| formula | space group | case | theory | remark | result | experiment |
|---|---|---|---|---|---|---|
| PtNi3 | Cmmm | - | DFT (LDA) | - | density of states within about 0.2 eV of the Fermi energy 1.678 states/eV per atom; Fermi-surface average of v_F 2.318 10⁵ m/s; spin polarisation in the vicinity of the Fermi level -59.00 %; largest local spin magnetic moment μ_spin 0.701 μ_B | - |
| NaYF2I2 | R3m | - | PBE0 | - | computed band gap E_g 2.21 eV | - |
| MgMnGe2N4 | Cm | - | DFT-PBEsol | - | volume per atom 13.1 Å^3/atom | - |
| delta-HfN | - | under an applied pressure of 10 GPa | DFT-PBE | - | density of states within about 0.2 eV of the Fermi energy 0.300 states/eV per atom; Fermi-surface average of v_F 10.94 10⁵ m/s; G_H 175.7 GPa; VRH Young's modulus 444.4 GPa; second-order elastic constant C11 693.4 GPa; second-order elastic constant C12 124.9 GPa | HfN (Fm-3m) at ambient pressure: Young's modulus = 420 GPa (ceramic, 298 K, 5% porosity), C11 = 679 GPa (295 K, neutron scattering); HfN (cubic, Fm-3m) at ambient pressure: shear modulus = 202 GPa; HfN (rock salt, Fm-3m) at ambient pressure: C12 = 119 GPa |
| SrTiO3 | Imma | -0.8% biaxial strain parallel to (001) | MACE-MPA-0 (machine-learned potential) | - | volume per atom 12.1 Å^3/atom | unstrained SrTiO3 (Pm-3m): volume = 11.85 Å³/atom (diffraction) |
| Cr6PAs3 | Cmc21 | - | DFT-PBE | - | formation energy -0.12 eV atom⁻¹ | - |
| NaAgO | F-43m | - | WC | - | computed band gap E_g 0.00 eV | - |
| Pb2SSe | R3m | - | DFT (LDA) | - | hole effective mass m_h* harmonically averaged over directions 0.594 m₀ | - |
| La2VGe6 | C2/m | - | DFT-PBE | - | formation energy -0.50 eV atom⁻¹ | - |
| GeMo3C3Sn | P3m1 | - | DFT-PBE | - | volume per atom 15.8 Å^3/atom | - |
| Ru3Rh | Pm-3m | +1% biaxial strain parallel to (110) | DFT-PBE | - | density of states within about 0.2 eV of the Fermi energy 1.042 states/eV per atom; Fermi-surface average of v_F 5.858 10⁵ m/s; elastic strain energy 5.635 meV atom⁻¹; average in-plane normal stress (+ tensile, − compressive) 6.259 GPa | - |
| WGe2 | I4/mmm | - | DFT-PBEsol | without LO-TO splitting | highest Γ-point phonon frequency 269 cm⁻¹ | - |
| ZnSnO2 | P4mm | - | r2SCAN+D3(BJ) | - | electron effective mass 0.51 m₀ | - |
| W3MoS4Te4 | Pm | +2% uniaxial strain along [010] | r2SCAN+D3(BJ) | - | longest Te–X distance (X = first-shell neighbor) 2.766 Å; average lateral strain -0.698 % | - |
| Ge2ZrHfO6 | Pmm2 | - | DFT-PBEsol | - | volume per atom 13.7 Å^3/atom | - |
| MgZnO2 | R-3m | - | RPBE | - | volume per atom 10.3 Å^3/atom | - |
| Ba2FeNbO6 | P4/mmm | +2% biaxial strain parallel to (001) | DFT-PBEsol | - | lattice parameter a 4.074 Å; c 8.085 Å; crystallographic density D_x 6.428 g/cm³; mean nearest-neighbour distance 2.154 Å; minimum distance from Nb to its nearest neighbors 1.947 Å; longest Nb–X distance (X = first-shell neighbor) 2.037 Å | - |
| Fe3CoB4 | C2221 | - | PET-OMat-S (machine-learned potential) | - | formation energy -0.36 eV atom⁻¹ | - |
| L10 PtZn | P4/mmm | -1% biaxial strain in the (001) plane | DFT (LDA) | - | density of states within about 0.2 eV of the Fermi energy 0.216 states/eV per atom; Fermi-surface average of v_F 11.61 10⁵ m/s; elastic strain energy 1.636 meV atom⁻¹ | - |
| ZnPtF6 | R-3 | - | DFT-r2SCAN | - | computed band gap E_g 2.42 eV | - |
| NiCu2Al | Cmmm | +1.5% biaxial strain in the (010) plane | PET-OMat-S (machine-learned potential) | - | volume per atom 12.1 Å^3/atom | - |
| SrLaCrO4 | P212121 | - | PBE+U | - | formation energy -3.08 eV atom⁻¹ | - |
| Zn2STe | P3m1 | - | MS2 | - | computed smallest valence-to-conduction band gap at the same k-point 0.604 eV | - |
| GeSi7 | R3m | -0.75% biaxial strain parallel to (0001) | DFT-PBEsol | - | lattice parameter a 3.834 Å; c 37.94 Å; crystallographic density D_x 2.778 g/cm³; mean nearest-neighbour distance 2.350 Å; minimum distance from Ge to its nearest neighbors 2.366 Å; longest Ge–X distance (X = first-shell neighbor) 2.397 Å | - |
| Nd2V2O7 | Fd-3m | -1.5% biaxial strain in the (001) plane | PET-OMat-S (machine-learned potential) | - | volume per atom 12.3 Å^3/atom | - |
| InAl3Sb2As2 | C2 | - | PET-OMAD-S+D3(BJ) (machine-learned potential) | - | Debye temperature Θ_D from the average sound velocity 277.7 K | - |
| Sc2V2GeSi | P4mm | -1% uniaxial strain along [100] | DFT-PBEsol | - | density of states within about 0.2 eV of the Fermi energy 0.979 states/eV per atom; spin polarisation in the vicinity of the Fermi level 2.60 %; largest local spin magnetic moment μ_spin 0.164 μ_B | - |
| rock-salt AlN | - | - | PBE+D3(BJ) | doubtful: it includes the strain energy of another functional's geometry | formation energy -1.37 eV atom⁻¹ | AlN (P63mc): formation enthalpy = -318 kJ/mol (298 K, Kubaschewski thermochemical tables) |
| Pt2CuHg | Fm-3m | - | DFT (LDA) | - | density of states within about 0.2 eV of the Fermi energy 0.259 states/eV per atom; Fermi-surface average of v_F 7.666 10⁵ m/s | - |
| RuPtGeSi | Pmn21 | - | SevenNet-0 (machine-learned potential) | - | G_H 34.11 GPa; VRH Young's modulus 94.59 GPa; ν_VRH 0.387; longitudinal wave velocity of the polycrystalline aggregate 4.123 km/s; transverse sound velocity v_t of the polycrystalline aggregate 1.774 km/s; Debye temperature Θ_D from the average sound velocity 240.9 K | - |
| NbTaGe2 | P4/mmm | - | DFT-PBE | - | second-order elastic constant C13 45.16 GPa; second-order elastic constant C33 350.3 GPa; second-order elastic constant C44 25.53 GPa; ν_VRH 0.328; longitudinal wave velocity of the polycrystalline aggregate 4.842 km/s; transverse sound velocity v_t of the polycrystalline aggregate 2.451 km/s | - |
| HfNbAlC | P-3m1 | P-3m1 ordering, 0% unlike pairs | TPSS | - | density of states within about 0.4 eV of the Fermi energy 0.346 states/eV per atom | - |